Simulation summary

Calculations on trigonal Ca2SrBaO2Te2 in P3m1, #156 (+2.4% (0001) biaxial strain) with r2SCAN yield an E_strain of 5.445 meV atom⁻¹ and a mean in-plane normal stress in the tension-positive convention of 1.181 GPa.

With PBEsol, we obtain for HfGeO4 in I41/amd (remark: without LO-TO splitting) a maximum zone-center phonon frequency (no LO-TO splitting) of 892 cm-1.

Calculations on rhombohedral CdPb3Se3Te in R3m, #160 with optB88-vdW yield a stiffness matrix element C13 of 34.93 GPa, a stiffness matrix element C33 of 67.57 GPa, a stiffness matrix element C44 of 24.53 GPa, a Poisson's ratio νH in the Hill approximation of 0.322, a polycrystalline longitudinal sound velocity of 3.069 km s⁻¹ and a vt (polycrystal) of 1.574 km s⁻¹.

With rMS-RPBEl, we obtain for Al6AsSb5 in Pmm2 an average volume per atom of 29.0 A^3/atom.

Calculations on BaMgAu2 in R-3m with SOGGA yield an enthalpy of formation of -0.58 eV/atom.

Calculations on rhombohedral LaSrNO in R3m, #160 with PET-OMat-S (machine-learned potential) yield an arithmetic mean of the Voigt and Reuss shear moduli of 49.10 GPa, a modulus of elasticity (Hill average) of 126.1 GPa, a stiffness matrix element C11 of 178.0 GPa, a stiffness matrix element C12 of 67.65 GPa, a stiffness matrix element C13 of 55.21 GPa and a stiffness matrix element C33 of 165.4 GPa.

Calculations on rhombohedral GaIn3ScN5 in R3m, #160 with PBEsol yield a bulk elastic modulus of 145 GPa.

Calculations on TiMnCoGe in F-43m with r2SCAN yield an average volume per atom of 12.0 A^3/atom.

Calculations on rhombohedral ordered NbGa0.5Al1.5 in R-3m, #166 (P = 6 GPa) with HSE06 yield a computed electronic band gap of 0.00 eV.

Calculations on monoclinic Zr2HfGeO8 in P2/m, #10 with HSE06 yield a ρ of 6.582 g/cc, a ⟨dNN⟩ of 1.997 Å, a lattice parameter a of 4.727 Å, a unit-cell parameter b of 3.163 Å, a c lattice constant of 9.478 Å and a β (conventional cell) of 91.08 deg.

With HSE06, we obtain for scheelite-type calcium molybdate in I41/a, #88 (+3% axial strain in the [110] direction) a c lattice constant of 11.37 Å, a ρ of 4.170 g/cc, a ⟨dNN⟩ of 1.876 Å, a shortest Mo nearest-neighbour distance of 1.761 Å, a longest Mo–neighbour distance in the first coordination sphere of 1.766 Å and an average transverse strain of -0.851 %. Experiment gives unstrained CaMoO4 (I41/a) a = 5.222, c = 11.425 Å (diffraction). Experiment gives unstrained CaMoO4 (powellite, I41/a) a density of 4.23 g/cm³.

With r2SCAN, we obtain for orthorhombic ordered Zn0.75Hg0.25S in Cmmm, #65 a frequency of the lowest Γ-point optical mode (negative values denote imaginary frequencies) of -131.5 cm-1.